Computed values

When pyrite-type PtSb2 (Pa-3) is calculated with DFT-r2SCAN, the crystallographic density Dx is 10.59 g/cm³, the signed distance to the hull of all other phases (positive above) is -183 meV/atom and the cohesive energy per atom is 4.12 eV atom⁻¹. In the lab, it shows a density of 10.97 g/cm³ (geversite, X-ray density).
When CaLa2ZrO6 (calcium lanthanum zirconium oxide) (R3) is calculated with DFT-r2SCAN, the mean atomic volume is 15.4 A^3/atom.
When U3Ir3Zn3H2 (uranium iridium zinc hydride) (P-62m) is calculated with DFT-r2SCAN, the mean atomic volume is 16.3 A^3/atom.
We ran DFT-r2SCAN on BaPuF6 (C2) and found that its heat of formation is -4.04 eV atom⁻¹.
We ran DFT-PBE on Mn2Co4SnSb (manganese cobalt tin antimonide) (P4/mmm) and found that its heat of formation is -0.08 eV atom⁻¹.
We ran DFT-r2SCAN on intermetallic YTa3Ru2 (P4/mmm) and found that its crystallographic density Dx is 13.03 g/cm³, its signed distance to the hull of all other phases (positive above) is -37 meV/atom, its cohesive energy per atom is 7.10 eV atom⁻¹ and its total DOS at the Fermi energy is 0.51 per eV per atom.
We ran r2SCAN+rVV10 on Cu2BeTiS4 (copper beryllium titanium sulfide) (P-42m) and found that its crystallographic density Dx is 3.82 g/cm³, its signed distance to the hull of all other phases (positive above) is 182 meV/atom and its cohesive energy per atom is 4.49 eV atom⁻¹.
When UPtAs (uranium platinum arsenide) (Cc) is calculated with DFT-r2SCAN, the mean atomic volume is 21.4 A^3/atom.
We ran DFT-r2SCAN on intermetallic HfZrTi4 (P6/mmm) and found that its heat of formation is 0.02 eV atom⁻¹.
When Mn2Ir4AlGe (manganese iridium aluminum germanide) (P4/mmm) is calculated with DFT-r2SCAN, the largest local moment is 3.80 μB, the saturation magnetization is 0.96 T, the unsigned degree of spin polarisation at EF is 83 % and the E(lowest non-FM order) − E(FM) is 94.2 meV per magnetic atom.
We ran DFT-HSE06 on Pb2Lu2O5 (lead lutetium oxide) (P21/m) and found that its mean atomic volume is 15.9 A^3/atom.
We ran DFT-HSE06 on intermetallic Cs2HgSn (P-4m2) and found that its calculated band gap is 0.00 eV.
We ran r2SCAN+D4 on IrAsI (P-3m1) and found that its mean atomic volume is 24.1 A^3/atom.
We ran HSEsol on Na2CdTe2 (sodium cadmium telluride) (P-4m2) and found that its mean atomic volume is 34.2 A^3/atom.
We ran DFT-r2SCAN on AcNbO4 (I41/a) and found that its crystallographic density Dx is 6.94 g/cm³ and its cohesive energy per atom is 6.98 eV atom⁻¹.
We ran r2SCAN+U+rVV10 on AlWCl8 (aluminum tungsten chloride) (Cmcm) (remark: the magnetic order is undecided) and found that its magnetic moment is 0.10 μ_B/atom.
When intermetallic RuOsIr2 (R-3) is calculated with DFT-r2SCAN, the magnetic moment is 0.00 μ_B/atom.
We ran r2SCAN+U on KFeO2 (potassium iron oxide) (P6322) and found that its crystallographic density Dx is 2.77 g/cm³.
We ran r2SCAN+rVV10 on KBiZrS4 (potassium bismuth zirconium sulfide) (Pmma) and found that its heat of formation is -1.31 eV atom⁻¹.
We ran HSE06+D3 on PbO (Pmn21) and found that its calculated minimum direct band gap is 2.83 eV, its crystallographic density Dx is 10.22 g/cm³ and its signed distance to the hull of all other phases (positive above) is 44 meV/atom. As measured, PbO (P4/nmm) has a smallest direct gap of 2.84 eV (300 K, optical absorption). As measured, PbO (phase not stated) has a density of 9.53 g/cm³.
We ran r2SCAN+rVV10 on K3Sb2Te3 (R3) and found that its magnetic moment is 0.00 μ_B/atom.
When CsV3GeSb4 (P6/mmm) is calculated with DFT-r2SCAN, the heat of formation is -0.34 eV atom⁻¹.
When BeCO3 (P4122) is calculated with DD-RSH-CAM, the calculated band gap is 11.39 eV.
We ran r2SCAN+U fit to orders, mean field on NiMnF4 (P2/c) (transition: Curie) and found that its MFA Curie temperature from a fit to different magnetic orderings is 103 K.
When intermetallic Ir2MnAl (I4/mmm) is calculated with DFT-r2SCAN, the calculated band gap is 0.00 eV.
We ran r2SCAN+rVV10 on K2BeF4 (potassium beryllium fluoride) (Fd-3m) and found that its mean atomic volume is 14.3 A^3/atom. When K2BeF4 (Pnma) is measured, the volume is 14.41 Å³/atom (diffraction).
When intermetallic YMn3Co2 (Cmmm) is calculated with DFT-r2SCAN, the calculated band gap is 0.00 eV.
When SiH3(OH) (Cc) is calculated with rev-vdW-DF2, the mean atomic volume is 11.2 A^3/atom.
When SrEuSiO4 (P-3m1) is calculated with r2SCAN+rVV10, the crystallographic density Dx is 5.43 g/cm³ and the cohesive energy per atom is 6.15 eV atom⁻¹.
When MgMn3Te4 (P63/mmc) is calculated with DFT-r2SCAN, the mean atomic volume is 25.0 A^3/atom.
When palmierite-type Ba3Nb2O8 (compare: mixture) is calculated with PBEsol against the same mixture, the formation energy with respect to competing phases (PBEsol) is 41 meV/atom.
When Na2CdGeSe4 (Pc) is calculated with r2SCAN+rVV10, the heat of formation is -0.81 eV atom⁻¹.